{"compound": "Al1 Co2 Ir1 Ti2", "space_group": "Amm2, #38", "system": "biaxially strained by +1.5% in the (100) plane", "method": "DFT (PBEsol)", "volume [Å³ per atom]": 13.3}
{"compound": "Al1 O3 Sc1", "space_group": "R3c, #161", "method": "revPBE", "remark": "doubtful", "electron effective mass [electron masses]": 2.80}
{"compound": "Ga4 Hf1 O8", "space_group": "C2/m, #12", "method": "DFT (PBEsol)", "density [g/cm³]": 6.364, "mean distance to the nearest neighbour [Å]": 1.894, "lattice constant a [Å]": 12.21, "lattice constant b [Å]": 3.101, "lattice constant c [Å]": 9.632, "β of the conventional cell [°]": 123.1}
{"compound": "Se1 Te1 V1", "space_group": "P6̄m2, #187", "system": "biaxially strained by -2.4% in the (0001) plane", "method": "rev-vdW-DF2", "strain normal to the (0001) plane [%]": 2.520}
{"compound": "Hg3 K2 Pb2 S8", "space_group": "C2, #5", "method": "DFT (PBEsol)", "hole mass (harmonic mean over directions) [m_e]": 0.919}
{"compound": "Ag3 K1 Se2", "space_group": "C2/m, #12", "system": "biaxially strained by +3% in the (010) plane", "method": "DFT (PBE)", "energy relative to the unstrained cell [meV/atom]": 6.363, "mean in-plane stress, positive in tension [GPa]": 1.312}
{"compound": "C6 Ge1 Si5", "space_group": "P3m1, #156", "system": "lattice parameters set to SnSi₅C₆ values", "method": "GFN1-xTB (tight binding)", "bulk modulus [GPa]": 188}
{"compound": "Mo1 O12 W3", "space_group": "P4/mmm, #123", "system": "biaxially strained by -1.2% in the (110) plane", "method": "DFT (PBEsol)", "volume [Å³ per atom]": 13.6}
{"compound": "I2 P2 Si1 Ti1", "space_group": "Pm, #6", "method": "r2SCAN+D3(BJ)", "formation energy [eV per atom]": -0.44}
{"compound": "cubic perovskite PbSnO₃", "expt.": "PbSnO3 (Fd-3m): volume 15.39 Å³/atom (diffraction)", "method": "DFT (PBEsol)", "volume [Å³ per atom]": 13.5}
{"compound": "Ba1 Co1 O1 S1", "space_group": "Cmcm, #63", "system": "+1.5% uniaxial deformation along [010]", "expt.": "Ba1 Co1 O1 S1 (Cmcm): a = 3.988, b = 12.755, c = 6.107 Å (X-ray powder diffraction, on the paper's own axes)", "method": "DFT (PBEsol)", "lattice constant a [Å]": 3.866, "lattice constant b [Å]": 12.69, "lattice constant c [Å]": 6.004, "density [g/cm³]": 5.511, "mean distance to the nearest neighbour [Å]": 2.228, "shortest distance from S to its first shell of neighbours [Å]": 2.263}
{"compound": "Ge1 O6 Sn1 Zn2", "space_group": "R3, #146", "system": "biaxially strained by +0.75% in the (0001) plane", "method": "GLLB-SC", "calculated band gap [eV]": 3.71}
{"compound": "Cd6 Hg2 S3 Se5", "space_group": "R3m, #160", "method": "PET-OMAD-S (machine-learned potential)", "remark": "without LO-TO splitting", "highest zone-center phonon [cm⁻¹]": 234}
{"compound": "B5 Ga1 N4 P2", "space_group": "Cm, #8", "method": "PBE+D3(BJ)", "mean distance from the Ga site to its 3 nearest neighbours [Å]": 1.839}
{"compound": "B1 Ga1 S2", "space_group": "P6̄m2, #187", "system": "biaxially strained by -2.4% in the (0001) plane", "method": "DFT (LDA)", "volume [Å³ per atom]": 15.9}
{"compound": "Ag1 Br1 In1 P1", "space_group": "P2/m, #10", "method": "PET-OMAD-S (machine-learned potential)", "volume [Å³ per atom]": 21.7}
{"compound": "Sc5In2N7", "space_group": "C2/m", "method": "MACE-MPA-0 (machine-learned potential)", "formation energy [eV per atom]": -1.31}
{"compound": "rock-salt PbTe", "space_group": "Fm-3m", "system": "+2% biaxial strain in the (001) plane", "method": "SevenNet-0 (machine-learned potential)", "energy relative to the unstrained cell [meV/atom]": 8.699, "mean in-plane stress, positive in tension [GPa]": 1.883}
{"compound": "CuCrO2", "space_group": "C2/m", "system": "at 10 GPa", "method": "DFT (PBEsol)", "lattice constant a [Å]": 4.716, "lattice constant b [Å]": 2.884, "lattice constant c [Å]": 5.954, "density [g/cm³]": 6.233, "mean distance to the nearest neighbour [Å]": 1.850, "shortest distance from Cu to its first shell of neighbours [Å]": 1.820}
{"compound": "Al1 Ga1 In2 O6", "space_group": "R3, #146", "system": "biaxially strained by -4.5% in the (0001) plane", "method": "SevenNet-0 (machine-learned potential)", "energy relative to the unstrained cell [meV/atom]": 54.22, "mean in-plane stress, positive in tension [GPa]": -18.10}
{"compound": "ZnI2O6", "space_group": "P21", "system": "+0.75% biaxial strain in the (001) plane", "expt.": "unstrained ZnI2O6 (P21): band gap 3.9 eV (powder, optical absorption edge)", "method": "DFT (r2SCAN)", "calculated band gap [eV]": 3.68}
{"compound": "Cs2PdC2", "space_group": "P-3m1", "method": "HSE06@PBE", "calculated band gap [eV]": 2.66}
{"compound": "Al9 Nb3 Ti4", "space_group": "P4/mmm, #123", "system": "biaxially strained by -2% in the (001) plane", "expt.": "unstrained Al9 Nb3 Ti4 (P4/mmm): a = 5.607, c = 8.27 Å (X-ray diffraction)", "method": "DFT (PBEsol)", "lattice constant a [Å]": 5.487, "lattice constant c [Å]": 8.284, "density [g/cm³]": 4.748, "mean distance to the nearest neighbour [Å]": 2.740, "shortest distance from Ti to its first shell of neighbours [Å]": 2.743, "longest distance from Ti to its first shell of neighbours [Å]": 2.840}
{"compound": "Ge5 Pb3 Sn2", "space_group": "I4̄m2, #119", "method": "MACE-MPA-0 (machine-learned potential)", "formation energy [eV per atom]": 0.17}